{"compound": "tetragonal BaP2V2", "space_group": "I4/mmm", "method": "AM05", "mean atomic volume [Å^3/atom]": 19.1}
{"compound": "rhombohedral Pb3S3Se2Sn2", "space_group": "R3m", "system": "external pressure of 2 GPa", "method": "PET-OMAD-S (machine-learned potential)", "mean atomic volume [Å^3/atom]": 25.0}
{"compound": "Ca6SeS5", "space_group": "C2/m", "method": "PET-OMAD-S (machine-learned potential)", "mean atomic volume [Å^3/atom]": 22.8}
{"compound": "rhombohedral CoLaO3", "method": "HSE03", "mean atomic volume [Å^3/atom]": 10.9, "measured": "CoLaO3 (Pm-3m): volume = 11.15 Å³/atom (diffraction)"}